PET-OMat-S (machine-learned potential) run on TaNb5Si4 (P4/m) finished: shear modulus (Hill average) = 101.5 GPa, Young's modulus (Hill average) = 258.8 GPa, highest zone-centre vibration of the computed cell = 443.6 cm⁻¹, energy of mixing from Nb3Si2 and Ta3Si2 in the P4/mbm structure = -11.11 meV/atom, Poisson's ratio (Hill average) = 0.275, longitudinal speed of sound in a polycrystal = 6.460 km/s
DFT-PBEsol run on Ba2 Ge1 Se4 (Ama2) finished: volume = 31 Å³/atom; vs observed: Ba2 Ge1 Se4 (P21/m): volume 30.72 Å³/atom (diffraction)
PBEsol on HSE06 bands + spin-orbit coupling run on As1 B1 Ga1 N1 (P-6m2), +1% biaxial strain in the (0001) plane finished: electron mobility at 300 K (mean over directions) = 1613 cm²/(V s), electron mobility at 300 K (in the strained plane, on average) = 2290 cm²/(V s), electron mobility at 300 K (normal to the strained plane) = 258.9 cm²/(V s), hole mobility at 300 K (mean over directions) = 760.7 cm²/(V s), hole mobility at 300 K (in the strained plane, on average) = 1087 cm²/(V s), hole mobility at 300 K (normal to the strained plane) = 108.0 cm²/(V s)
DFT-PBEsol run on AuZn (P-6m2) finished: volume = 18 Å³/atom; vs observed: AuZn (Pm-3m): volume 16.23 Å³/atom (diffraction)
PET-OMAD-S (machine-learned potential) run on CaTe2 (I4/mcm) (remark: without LO-TO splitting) finished: highest zone-center phonon frequency = 182 cm-1
DFT-r2SCAN run on Ba2 Ge3 Rh2 Si3 (C2), -2.25% uniaxial strain along [001] finished: density of states within about 0.2 eV of the Fermi level = 0.403 states/eV per atom, energy relative to the unstrained cell = 3.891 meV/atom, uniaxial stress, positive in tension = -2.713 GPa
DFT (LDA) run on Mg2C3 (Pnnm) finished: lowest optical phonon at the zone centre (negative if imaginary) = 101.2 cm⁻¹, mean electronic relative permittivity = 5.604, long-wavelength refractive index (mean over directions) = 2.367
r²SCAN+SOC run on Al1 C2 Ge1 Mo4 (P-6m2) finished: density of states within about 0.2 eV of the Fermi level = 0.542 states/eV per atom
DFT-PBEsol run on calcium chromium manganese phosphide CaCrMnP2 (I-4m2), +3% biaxial strain in the (100) plane, other dimensions held finished: net magnetic moment = 0.6 μB/atom
DFT-PBEsol run on L12-ordered Ni3Co finished: lowest optical phonon at the zone centre (negative if imaginary) = 213.0 cm⁻¹
DFT-HSE06 run on Hf2Ti2CN (Cmmm) finished: density of states within about 0.2 eV of the Fermi level = 0.369 states/eV per atom
DFT-r2SCAN run on beta-HfMo2O8 (C2/c), +2% biaxial strain in the (001) plane, other dimensions held finished: static dielectric constant = 14
PET-OMAD-S (machine-learned potential) run on intermetallic MgScCuSn (F-43m) finished: formation energy = -0.3 eV/atom
r²SCAN+D3(BJ)-ATM run on Cs2AgBiCl6 double perovskite (Fm-3m), -0.8% biaxial strain in the (001) plane finished: volume = 31 Å³/atom; vs observed: unstrained Cs2AgBiCl6 (Fm-3m): volume 31.43 Å³/atom (293 K, diffraction)
HSEsol+SOC run on Al4 B1 In1 P6 (P3m1) finished: calculated smallest direct gap = 0.968 eV
DFT-r2SCAN run on barium selenide BaSe3 (P-421m) finished: lowest optical phonon at the zone centre (negative if imaginary) = 57.73 cm⁻¹, mean lattice thermal conductivity at 300 K = 1.031 W/(m K), lattice thermal conductivity across the c axis at 300 K = 1.066 W/(m K), lattice thermal conductivity along the c axis at 300 K = 0.963 W/(m K), mean lattice thermal conductivity at 300 K with a single isotope of each element = 1.036 W/(m K); vs observed: thermal conductivity 1.07 W/(m K) (polycrystal, 295 K, total thermal conductivity of a semiconductor)
r²SCAN+rVV10 run on HfZr2Se3Te3 (P3m1) finished: density of states within about 0.2 eV of the Fermi level = 0.182 states/eV per atom
DFT-HSE06 run on Ca1 Ge1 P2 (I-42d) finished: volume = 23 Å³/atom
AM05 run on intermetallic Zr3Sc3Ru2Au4 (I4/mmm) finished: volume = 18 Å³/atom
DFT (LDA) run on F2 Li1 Mn3 S4 (P-3m1), +1% uniaxial strain along [11-20] finished: density of states within about 0.2 eV of the Fermi level = 0.393 states/eV per atom, spin polarisation near the Fermi level = 65.20 %, largest spin moment on one atom = 4.208 μB
r²SCAN+D3(BJ) run on yttrium scandium vanadium oxide YScV2O8 (I-4) finished: formation energy = -3.2 eV/atom
optB88-vdW run on Ag1 Ge1 P3 Si1 (Cm) finished: volume = 21 Å³/atom
HSEsol run on KBeAs (P-6m2) (remark: without LO-TO splitting) finished: highest zone-center phonon frequency = 565 cm-1
vdW-DF-cx run on intermetallic MgSn3 (Pm-3m) (remark: doubtful) finished: density of states within about 0.2 eV of the Fermi level = 0.507 states/eV per atom, mean Fermi velocity = 7.969 10⁵ m/s